AgCd2GaSe4 (space group I-42m)
functional: PBE0
atomic volume: 27.0 Å³/atom

Hg3S2Te (space group Imm2)
functional: DFT-PBEsol
lowest zone-centre optic mode frequency (negative when imaginary): 20.62 1/cm

Ba2STe (space group P4/mmm)
functional: hybrid DFT (HSE06)
theoretical smallest direct gap: 2.532 eV

rhombohedral ScAgTe2 (space group R3m)
functional: PBEsol on HSE06 bands + spin-orbit coupling
isotropically averaged electron mobility μe at 300 K: 57.97 cm2/V·s
electron mobility perpendicular to the c axis at 300 K: 60.81 cm2/V·s
electron mobility μe in the c direction at 300 K: 52.29 cm2/V·s
orientation-averaged mobility of holes at 300 K: 313.7 cm2/V·s
in-plane (ab) hole mobility at 300 K: 365.4 cm2/V·s
c-axis hole mobility at 300 K: 210.4 cm2/V·s

tetragonal LiCd2InSe4 (space group I-42m)
functional: DFT-PBEsol
C33: 53.55 GPa
C44: 21.03 GPa
highest Γ-point phonon frequency of the simulation cell: 335.1 1/cm
ν_VRH: 0.344
speed of sound (longitudinal, polycrystalline): 3.422 km s⁻¹
transverse acoustic velocity vT in polycrystalline form: 1.667 km s⁻¹

orthorhombic nickel germanide (space group Pmmn)
functional: DFT (r2SCAN)
remark: without LO-TO splitting
highest-frequency Γ mode without LO–TO splitting: 247 1/cm

Heusler ScPt2In
functional: DFT-PBEsol
theoretical Eg: 0.00 eV

tetragonal Cs2TaOBr5 (space group I4mm)
functional: MACE-MPA-0 (machine-learned potential)
atomic volume: 37.8 Å³/atom

BaYSe2F (space group P4/mmm), -3% biaxial strain in the (001) plane
functional: HISS
theoretical Eg: 2.62 eV

tetragonal HfTiMoZn (space group P4mm)
functional: DFT (r2SCAN)
product of resistivity and electron mean free path in the ab plane: 8.468 10⁻¹⁶ Ω m²
ρλ along the c-axis: 15.13 10⁻¹⁶ Ω m²

orthorhombic tellurium trioxide (space group Pnna)
functional: DSH
theoretical Eg: 4.77 eV
experiment: TeO3 (VF3-type rhombohedral (phase I, beta-TeO3), R-3c): band gap 3.25 eV (powder)

orthorhombic W6PbGe2P3 (space group Cmm2)
functional: PET-OMAD-S (machine-learned potential)
formation energy from the elements: 0.05 eV atom⁻¹